Calculated properties

HSE06 run on Mn2CoZn in P4mm, no. 99, at 2.5 GPa finished: V/N = 14.7 Å³/atom
r2SCAN run on BaCaZnBiAs in Cmc21 finished: mass density = 5.806 g/cm³, average nearest-neighbour interatomic distance = 2.838 Å, a = 4.541 Å, cell length b = 17.01 Å, c lattice constant = 7.802 Å, average distance from Bi to its 2 nearest neighbors = 2.919 Å
HSE06 run on Ba3CoN2O in P4/mmm, no. 123 finished: elastic stiffness c44 = 26.52 GPa, maximum atom-resolved spin moment = 2.308 μB, ν (Hill average) = 0.241, polycrystalline longitudinal elastic wave velocity vl = 4.013 km/s, polycrystalline shear wave velocity = 2.345 km/s, ΘD (elastic) = 277.4 K
PBEsol run on chalcostibite CuSbS2, -1.5% uniaxial strain along [100] (remark: without LO-TO splitting) finished: maximum zone-center phonon frequency (no LO-TO splitting) = 344 cm⁻¹ [measured: CuSbS2 (chalcostibite, Pnma): highest zone-centre phonon 335 cm⁻¹ (film, Raman)]
HSE06 run on Lu2N in P-3m1, no. 164, on the lattice of Y2N finished: mean density of states in a window of roughly ±0.2 eV centred on EF = 0.747 states/eV per atom, mean carrier speed at the Fermi energy = 3.304 10⁵ m/s
MACE-MPA-0 (machine-learned potential) run on Sn2GePb7 in R3m, no. 160 finished: elastic stiffness c44 = 5.90 GPa, ν (Hill average) = 0.392, polycrystalline longitudinal elastic wave velocity vl = 2.241 km/s, polycrystalline shear wave velocity = 0.943 km/s, ΘD (elastic) = 93.62 K
r2SCAN run on Cs2Mg2Au2SeS3 in Cm, no. 8 finished: electron band mass = 0.45 m_0
SevenNet-0 (machine-learned potential) run on YRu2Cu2C in P4/mmm, no. 123 finished: bulk modulus K = 157 GPa
PET-OMAD-S (machine-learned potential) run on InAlPSb in P-4m2, no. 115 finished: V/N = 26.9 Å³/atom
r2SCAN run on LaScS2 in P4/mmm, no. 123 finished: mass density = 4.623 g/cm³, average nearest-neighbour interatomic distance = 2.806 Å, a = 3.984 Å, c lattice constant = 5.612 Å, mean Sc-site bond distance (CN = 6) = 2.813 Å
B3LYP run on Zn3Se2Te in Imm2, no. 44 finished: calculated minimum vertical band gap = 2.011 eV, G_VRH = 27.05 GPa, Hill-averaged Young's modulus = 68.83 GPa, ν (Hill average) = 0.272, polycrystalline longitudinal elastic wave velocity vl = 4.117 km/s, polycrystalline shear wave velocity = 2.304 km/s
LDA run on CsCN in Pmmn finished: frequency of the lowest Γ-point optical mode (negative values denote imaginary frequencies) = -29.44 cm⁻¹, orientationally averaged electronic relative permittivity εr,∞ = 2.306, zero-frequency electronic refractive index (directional average) = 1.519
PBEsol run on MgCd2S3 in P3m1, no. 156, +1.2% biaxial strain in the (0001) plane finished: frequency of the lowest Γ-point optical mode (negative values denote imaginary frequencies) = 40.90 cm⁻¹, κl,avg (300 K) = 10.67 W/(m·K), κL perpendicular to c at 300 K = 11.89 W/(m·K), lattice thermal conductivity in the c direction at 300 K = 8.244 W/(m·K), average κL at 300 K (isotopically pure) = 11.03 W/(m·K)
HSE06 run on A15 Nb3Ga finished: mean density of states in a window of roughly ±0.2 eV centred on EF = 1.215 states/eV per atom
r2SCAN+D4 run on Cd5HgSe3Te3 in P3m1, no. 156 finished: V/N = 31.7 Å³/atom
HSE06 run on Rb2LiAgThO4 in Cm (remark: without LO-TO splitting) finished: maximum zone-center phonon frequency (no LO-TO splitting) = 616 cm⁻¹
MEAM (force field) run on D022 VNi3 in I4/mmm, +1.5% biaxial strain in the (001) plane (remark: without LO-TO splitting) finished: maximum zone-center phonon frequency (no LO-TO splitting) = 411 cm⁻¹
PBEsol run on MgPdNiIn in F-43m, no. 216 finished: electron-phonon resistivity at 300 K = 7.3 μΩ-cm
HSE06 run on PbMoF6 in R-3, no. 148 finished: total magnetic moment per atom = 0.25 Bohr magnetons per atom
SevenNet-0 (machine-learned potential) run on NaLi2KI4 in I-42m, no. 121 finished: bulk modulus K = 11 GPa
HSE06+D3(BJ) run on ErHBr2 in P63/mmc finished: calculated E_gap = 0.00 eV
PBEsol run on Hg7S5Te2 in R3m finished: G_VRH = 13.79 GPa, Hill-averaged Young's modulus = 38.04 GPa, elastic stiffness c11 = 75.81 GPa, elastic stiffness c12 = 41.91 GPa, elastic stiffness c13 = 37.70 GPa, elastic stiffness c33 = 85.74 GPa
HSE06 run on KGeAs in P6_3mc, no. 186 finished: calculated E_gap = 0.87 eV
r2SCAN run on Ru2RhNi in P2/m, no. 10 finished: mean Ni-site bond distance (CN = 12) = 2.635 Å
r2SCAN run on Mg3BeS4 in R-3m, no. 166 (remark: without LO-TO splitting) finished: maximum zone-center phonon frequency (no LO-TO splitting) = 467 cm⁻¹
r2SCAN+rVV10 run on hexagonal NbB2 finished: mean density of states in a window of roughly ±0.4 eV centred on EF = 0.332 states/eV per atom
PBEsol run on MgCd2ZnSe4 in Pm, no. 6, at 1 GPa (remark: without LO-TO splitting) finished: maximum zone-center phonon frequency (no LO-TO splitting) = 283 cm⁻¹
mBEEF run on WNi in Cmcm, no. 63 (remark: doubtful) finished: mean carrier speed at the Fermi energy = 3.854 10⁵ m/s
HSE06 run on AuInI4 in I-4, no. 82 finished: mass density = 5.052 g/cm³, average nearest-neighbour interatomic distance = 2.756 Å, a = 6.643 Å, c lattice constant = 12.21 Å, mean Au-site bond distance (CN = 4) = 2.805 Å
HSEsol+SOC run on TaRuSi in Cmcm, no. 63, on the lattice of TaCoSi finished: mean density of states in a window of roughly ±0.2 eV centred on EF = 0.615 states/eV per atom
r2SCAN run on orthorhombic BaSi2, -3% uniaxial strain along [010] finished: a = 9.178 Å, cell length b = 6.548 Å, c lattice constant = 11.67 Å, mass density = 3.666 g/cm³, average nearest-neighbour interatomic distance = 2.719 Å, min. Ba–1NN distance = 3.384 Å [measured: BaSi2 (Pnma): a = 8.92, b = 6.75, c = 11.57 Å (diffraction, on the paper's own axes); unstrained BaSi2 (orthorhombic BaSi2 type, Pnma): density 3.54 g/cm³]
PBEsol run on Mg5S3Se2 in Cm, no. 8, +2.4% biaxial strain in the (001) plane finished: frequency of the lowest Γ-point optical mode (negative values denote imaginary frequencies) = 68.44 cm⁻¹, orientationally averaged electronic relative permittivity εr,∞ = 4.430, zero-frequency electronic refractive index (directional average) = 2.105